DFT results

OsIr4Cu3 (P-6m2) / r2SCAN meta-GGA / average volume per atom: 13.4 Å³/atom
Ra4Ba2Au3As3 (I4/mmm) / r2SCAN+rVV10 / average volume per atom: 32.6 Å³/atom
tetragonal SnTe$_2$Tl (I$\bar{4}$2m) / r2SCAN meta-GGA / average volume per atom: 35.0 Å³/atom
Ho2ReOsB4 (Pmn21) / GGA-PBE / average volume per atom: 12.5 Å³/atom
triclinic INa$_2$O$_7$V (P$\bar{1}$) / r2SCAN+U / average volume per atom: 12.8 Å³/atom
orthorhombic Cs$_2$CuNbSe$_4$ (Fddd) / GGA-PBE / average volume per atom: 35.5 Å³/atom [observed: volume = 33.39 Å³/atom (293 K, diffraction)]
trigonal C$_2$Os$_2$Sc (P$\bar{3}$m1), nonmagnetic calculation / r2SCAN meta-GGA / average volume per atom: 12.2 Å³/atom
rock-salt LaN (Fm-3m) / r2SCAN meta-GGA / average volume per atom: 18.7 Å³/atom [observed: volume = 18.62 Å³/atom (diffraction)]
monoclinic C$_2$N$_4$STe (Cm) / r2SCAN+D4 / average volume per atom: 15.8 Å³/atom
tetragonal F$_4$IRb (I4/mcm) / r2SCAN meta-GGA / average volume per atom: 21.1 Å³/atom
monoclinic Sm(OH)S·H$_2$O (Pm) / vdW-DF-cx / average volume per atom: 11.2 Å³/atom
orthorhombic LiO$_4$ScZr (Pca2$_1$) / r2SCAN meta-GGA / average volume per atom: 11.7 Å³/atom
tetragonal CaCe$_2$Os$_3$Si$_3$ (P4/nmm) / r2SCAN meta-GGA / average volume per atom: 20.4 Å³/atom
NbMoO2F4 (C2/m) / r2SCAN+U / average volume per atom: 16.2 Å³/atom
tetragonal NaRh$_6$SnZn$_4$ (I4/mmm) / r2SCAN meta-GGA / average volume per atom: 14.2 Å³/atom
NO3I (P21) / r2SCAN+D4 / average volume per atom: 18.1 Å³/atom
Y2NiMnO6 (P21/c) / r2SCAN+U+rVV10 / average volume per atom: 10.8 Å³/atom
monoclinic Ag$_3$CoF$_6$ (C2/m) / r2SCAN+U / average volume per atom: 13.4 Å³/atom
hexagonal CaN$_2$W (P6$_3$/mmc) / GGA-PBE / average volume per atom: 11.4 Å³/atom
rhombohedral B$_6$Be$_2$N$_6$O (R$\bar{3}$m), nonmagnetic calculation / r2SCAN meta-GGA / average volume per atom: 6.2 Å³/atom
trigonal Bi$_4$Mg$_5$Zn (P3m1) / HSE06+D3 / average volume per atom: 25.4 Å³/atom
Na2Ti2TeO8 (C2/m) / r2SCAN+rVV10 / average volume per atom: 12.5 Å³/atom
cubic CuPd$_6$Tm (Fm$\bar{3}$m) / r2SCAN meta-GGA / average volume per atom: 15.5 Å³/atom
InAlO3 (C2/m) / GGA-PBE / average volume per atom: 12.2 Å³/atom